Calculated properties

Calculations on Hf4InC2S in P-6m2 with GGA-PBEsol yield a phonon-limited resistivity at 300 K along the best direction of 14.65 μΩ cm, a ratio of the highest to the lowest resistivity by direction of 2.43, a phonon-limited resistivity at 77 K by Ziman's formula of 2.54 μΩ cm, a rise of the phonon-limited resistivity with temperature at 300 K of 0.39 % per K, a Drude lifetime of the electrons at 300 K of 26.0 fs and a plasma energy in PBEsol of 3.21 eV.
With r²SCAN, we obtain for Sr2TlN in Cmcm a share of sunlight that a flat surface absorbs of 53 %, a plasmonic quality −ε1/ε2 at 633 nm of 0.00, a reflectance at 633 nm of 43 % and a transmittance of daylight through a film 10 nm thick of 48 %.
Calculations on Na5LiAl2F12 in R3 with r²SCAN yield a density of 2.99 g/cm³, an energy above competing phases of 17 meV/atom and a cohesive energy of 4.64 eV/atom.
Calculations on Ta4PTe4 in Pmmn with r²SCAN+rVV10 yield a field gradient Vzz at Ta of -38.42 10²¹ V/m², an asymmetry η of the gradient at Ta of 0.04, a frequency of ¹⁸¹Ta's highest NQR line of 630.9 MHz and a quadrupole coupling of ¹⁸¹Ta of 2944.7 MHz.
Calculations on PdSeS in Cc with r²SCAN yield a magnetic moment of 0.00 μB per atom.
Experimentally, Sc3In (hexagonal, P63/mmc) has a density of 4.38 g/cm³. Calculations on Sc3In in Fm-3m with GGA-PBE yield a density of 4.45 g/cm³, an energy above competing phases of 128 meV/atom, a cohesive energy of 3.84 eV/atom and a states at Fermi level of 1.60 per eV per atom.
Calculations on K3CoF6 in Fm-3m (temperature: 300) with PET-OMat, anharmonic (SCPH), at 300 K, on a structure that the potential relaxed and DFT didn't yield a volume at 300 K by SCPH in a learned potential of 17.11 Å³ per atom.
With HSE06, we obtain for BaIBr2 in C2/m a calculated least direct gap of 2.96 eV.
Calculations on Ag2BaGeSe4 in I222 with r²SCAN yield an electron effective mass of 0.45 electron masses.
As measured, SnBr2 (Pnma) has a band gap of 3.4 eV (powder, 300 K, diffuse reflectance). With HSE06, we obtain for SnBr2 in Pnma a calculated least direct gap of 3.17 eV.
In experiments on SrAlSi (phase not stated), the superconducting temperature is 5.1 K. With isotropic Eliashberg theory in r²SCAN, we obtain for SrAlSi in P-6m2 a superconducting temperature by isotropic Eliashberg theory in r2SCAN of 4.8 K.
Calculations on PrOs2B2 in Fddd with PET-OMat, Reuss's bound at 300 K (on a structure that the potential relaxed and DFT didn't) yield a Reuss bulk modulus at 300 K by a learned potential of 172 GPa.